Computed values

We ran LDA on CdS (space group P3121) (remark: doubtful) and found that its mean atomic volume is 19.2 Å^3/atom. In the lab, CdS (F-43m) shows a volume of 24.81 Å³/atom (diffraction).